Simulation summary

Task: estimate the DFT-PBE result for MoLiP2O8 (P3).
Answer: largest spin moment on one atom 0.886 μB and energy relative to the P21/c structure 28.13 meV/atom

Q: What does DFT-PBEsol give for Mo3Hf2C5 (R-3m) (ε_biax = +3% in the (0001) plane, all other strains zero)?
A: The density of states within about 0.2 eV of the Fermi level is 0.493 states/eV per atom, the energy relative to the unstrained cell is 42.11 meV/atom and the mean in-plane stress, positive in tension is 15.78 GPa.

Task: estimate the DFT-PBE result for Zn2AsH (P4/mmm).
Answer: formation energy 0.2 eV per atom

Task: estimate the SevenNet-0 (machine-learned potential) result for La2GeSiO7 (Cm) (remark: without LO-TO splitting).
Answer: highest zone-center phonon frequency 930 cm⁻¹

Q: What does DFT-PBEsol give for hcp Cu (P63/mmc)?
A: The bulk modulus is 164 GPa.
In experiments on Cu (Fm-3m), the bulk modulus is 140 GPa (cold-drawn).

Q: What does SevenNet-0 (machine-learned potential) give for CuAsTe2 (R-3m)?
A: The formation energy is 0.0 eV per atom.

Task: estimate the DFT-PBEsol result for an ultrathin sheet of MoSe2 (uniaxial strain of -1.2% in the sheet plane, transverse to the shortest primitive vector) (remark: without LO-TO splitting).
Answer: highest zone-center phonon frequency 357 cm⁻¹

Task: estimate the WC result for CaKCO3F (P-6m2).
Answer: volume 14 Å³ per atom
When CaKCO3F (P-6m2) is measured, the volume is 14.32 Å³/atom (293 K, diffraction).

Task: estimate the SevenNet-l3i5 (machine-learned potential) result for ordered InP0.25As0.5Sb0.25 (R3m).
Answer: bulk modulus 44 GPa

Q: What does mBJ give for Cd3SeTe2 (P3m1)?
A: The theoretical band gap is 1.5 eV.

Q: What does PET-OMat-S (machine-learned potential) give for Ga5BP6 (Cm)?
A: The formation energy is -0.3 eV per atom.

Q: What does DFT (LDA) give for ordered SrW0.5Mo0.5O3 (Fm-3m)?
A: The density of states within about 0.2 eV of the Fermi level is 0.378 states/eV per atom and the largest spin moment on one atom is 0.397 μB.